ideal beta-cristobalite GeO2 in Fd-3m / DFT-LDA / mean atomic volume 20.5 Å3/atom [experimental value: GeO2 (P42/mnm): volume = 9.26 Å³/atom (diffraction)]
HfZr3O8 in I-42m, +2.25% biaxial strain in the (001) plane / DFT (PBE) / mean atomic volume 11.9 Å3/atom
monoclinic InGa5PAs5 in Cm, biaxially strained by -1.5% in the (010) plane / PBE+D3(BJ) / mean atomic volume 23.2 Å3/atom
rhombohedral Be2SeSO2 in R3m / DFT (PBEsol) / mean atomic volume 11.8 Å3/atom
fluorite-type nickel disilicide / DFT (PBE) / mean atomic volume 13.6 Å3/atom [experimental value: volume = 13.17 Å³/atom (diffraction)]
trigonal PbSn2C3 in P3m1, -3% uniaxial deformation along [0001] / DFT (PBEsol) / mean atomic volume 16.3 Å3/atom
monoclinic Pb2ZnSSe2 in Cm / DFT-LDA / mean atomic volume 24.9 Å3/atom
orthorhombic HfZr2O6 in Immm / SevenNet-l3i5 (machine-learned potential) / mean atomic volume 11.2 Å3/atom
brannerite-type zinc metavanadate / DFT (PBEsol) / mean atomic volume 10.9 Å3/atom [experimental value: ZnV2O6 (C2): volume = 11.07 Å³/atom (diffraction)]
tetragonal ordered HfSn0.5Si0.25Ge0.25O4 in P-4m2 / PET-OMAD-S (machine-learned potential) / mean atomic volume 12.0 Å3/atom
cubic Ta6Ni6C in Fd-3m / DFT (PBE) / mean atomic volume 13.5 Å3/atom
Na2Pt in P63/mmc / MACE-MPA-0 (machine-learned potential) / mean atomic volume 21.5 Å3/atom
monoclinic CrGa4 in C2/m / PET-OMat-S (machine-learned potential) (remark: doubtful: it relaxed to a cell whose proportions differ from the given one's by over 8%) / mean atomic volume 15.2 Å3/atom
trigonal ordered WReS3.5Se0.5 in P3m1 / PBE+D3(BJ) / mean atomic volume 17.4 Å3/atom
Cd7SSe2Te4 in Cm, -1.6% biaxial strain in the (001) plane / SevenNet-0 (machine-learned potential) / mean atomic volume 32.6 Å3/atom
trigonal Sc2GaN3 in P-3m1 / DFT (PBEsol) / mean atomic volume 10.6 Å3/atom